Computed values

antiperovskite Mn3ZnC (space group Pm-3m), spins ferromagnetic by TPSS → DOS near E_F (about ±0.4 eV) 0.686 states/eV per atom, spin polarisation near the Fermi level -35.98 %, max. atomic spin moment m_s 2.423 Bohr magnetons [measured: Mn3ZnC (Pm-3m): ordered moment 1.3 μB (powder, for Mn, 295 K, neutron diffraction)]
NbW3S8 (space group Pmm2) by r2SCAN+rVV10 → DOS near E_F (about ±0.4 eV) 0.216 states/eV per atom
Ti8C5 (space group R-3m), external pressure of 4 GPa by DFT (PBE) → DOS near E_F (about ±0.4 eV) 0.500 states/eV per atom
SiGe2Sb4 (space group P21/m) by PW91 → DOS near E_F (about ±0.4 eV) 0.342 states/eV per atom
SiC (space group Pmm2), (100) plane strained biaxially by +4.5%, remaining dimensions unchanged by DFT (PBEsol) → DOS near E_F (about ±0.4 eV) 0.153 states/eV per atom, E_strain 55.93 meV/atom, mean in-plane stress σ_∥ (positive = tensile) 16.94 GPa
NbSn2 (space group Fddd), +0.5% uniaxial strain along [010] by DFT-LDA → DOS near E_F (about ±0.4 eV) 0.519 states/eV per atom, E_strain 0.229 meV/atom, uniaxial stress (tension positive) 0.688 GPa
Nb2GaCo3 (space group P63/mmc) by rSCAN → DOS near E_F (about ±0.4 eV) 1.190 states/eV per atom
Fe3NiB2 (space group Cmcm), biaxially strained by +2% in the (001) plane by DFT (PBEsol) → DOS near E_F (about ±0.4 eV) 0.808 states/eV per atom, spin polarisation near the Fermi level -14.81 %, max. atomic spin moment m_s 1.903 Bohr magnetons, E_strain 9.833 meV/atom, mean in-plane stress σ_∥ (positive = tensile) 8.914 GPa
Fe3Pt3Pd2Ni4 (space group Pmm2), +1.12% shear strain between [010] and [100] by DFT (PBE) → DOS near E_F (about ±0.4 eV) 0.972 states/eV per atom, spin polarisation near the Fermi level -52.07 %, max. atomic spin moment m_s 3.154 Bohr magnetons, E_strain 0.580 meV/atom, shear stress 1.247 GPa
ordered W0.25Mo0.75Te2 (space group Pm) by r2SCAN+rVV10 → DOS near E_F (about ±0.4 eV) 0.280 states/eV per atom
Mo6SnS8 Chevrel phase, (10-10) plane strained biaxially by +1.6%, remaining dimensions unchanged by DFT (PBE) (remark: doubtful) → DOS near E_F (about ±0.4 eV) 0.479 states/eV per atom
NbVN2 (space group P-6m2) by DFT (PBE) → DOS near E_F (about ±0.4 eV) 0.178 states/eV per atom, ΔE relative to the Pmm2 configuration 0.107 meV/atom
Sn3Pb3C4Ge2 (space group P3m1) by DFT-LDA → DOS near E_F (about ±0.4 eV) 0.234 states/eV per atom
Te (space group C2/m), external pressure of 2 GPa by WC → DOS near E_F (about ±0.4 eV) 0.540 states/eV per atom
Ni7Al2Ga2 (space group P-6m2), biaxially strained by -1% in the (0001) plane by DFT-LDA → DOS near E_F (about ±0.4 eV) 0.618 states/eV per atom
PbGeCSi (space group P3m1), external pressure of 1.5 GPa by DFT-LDA → DOS near E_F (about ±0.4 eV) 0.209 states/eV per atom
Mo3ReS8 (space group P-6m2), +4.5% shear, axes [1-100] and [11-20] by GFN1-xTB (tight binding) → DOS near E_F (about ±0.4 eV) 0.208 states/eV per atom, E_strain 4.189 meV/atom, shear stress 1.668 GPa
Pb3Ge7C2 (space group Cm), fixed Sn3Ge7C2 cell by DFT (PBE) → DOS near E_F (about ±0.4 eV) 0.289 states/eV per atom
Mo5Ge3 (space group I4/mcm) by DFT (PBEsol) → DOS near E_F (about ±0.4 eV) 0.655 states/eV per atom
NbSi6C7 (space group R3m) by DFT (PBEsol) → DOS near E_F (about ±0.4 eV) 0.175 states/eV per atom
ordered Si3.5Ge1.5C2 (space group Imm2), biaxially strained by +1.5% in the (001) plane by GFN1-xTB (tight binding) → DOS near E_F (about ±0.4 eV) 0.113 states/eV per atom
PtPb4 (space group Ccce) by revTPSS → DOS near E_F (about ±0.4 eV) 0.423 states/eV per atom
IrNiSi2 (space group Pmm2) by DFT (PBEsol) → DOS near E_F (about ±0.4 eV) 0.312 states/eV per atom
TiSn2PtS8 (space group P2/m), -2.25% uniaxial strain along [100] by optB88-vdW → DOS near E_F (about ±0.4 eV) 0.162 states/eV per atom